1. tin selenide (SnSe2) (R-3m, rhombohedral): MS-PBEl computed smallest direct gap 0.804 eV; vs experimental value: SnSe2 (CdI2 type (C6), P-3m1): smallest direct gap = 1.62 eV (direct transition, optical absorption)
2. C10H8N6 (P21/c, monoclinic), sheared by +2.25% between the [100] and [010] axes: SCAN0 computed smallest direct gap 5.214 eV
3. C22F14 (C2/m, monoclinic): HSE06+D3 computed smallest direct gap 3.125 eV; vs experimental value: C22F14 (P21/c): optical gap = 1.78 eV (film, spectroscopic ellipsometry)
4. OsO2F4 (P61, hexagonal), +1.5% isotropic strain within the (0001) plane: DFT-LDA computed smallest direct gap 2.054 eV
5. CaS2C2O6F6 (R-3, rhombohedral), -1.2% isotropic strain within the (0001) plane: PBEsol+D3 computed smallest direct gap 7.137 eV
6. Al7P2AsSb4 (R3m, rhombohedral): HSE06 hybrid DFT computed smallest direct gap 1.007 eV
7. MgSn3O4 (I4mm): r2SCAN+D3(BJ) computed smallest direct gap 1.900 eV
8. silver zinc gallium sulfide (Ag2ZnGa2S5) (Cm, monoclinic): HSE06 hybrid DFT computed smallest direct gap 1.702 eV
9. barium aluminum gallium selenide (Ba2Al3GaSe8) (Pm, monoclinic): N12 computed smallest direct gap 2.890 eV
10. SbN9 (R-3, rhombohedral), at a pressure of 2 GPa: evGW0@r2SCAN computed smallest direct gap 4.793 eV, median energy of the optical transitions 7.971 eV
11. barium ruthenium oxide (BaRuO4) (I41/amd, tetragonal), keeping the CaRuO4 lattice: DFT-LDA computed smallest direct gap 0.360 eV
12. C14H18Au2Cl4N2 (C2/m, monoclinic), (001) biaxial strain, ε∥ = +1.5%, ε⊥ = 0: DD-RSH-CAM computed smallest direct gap 4.247 eV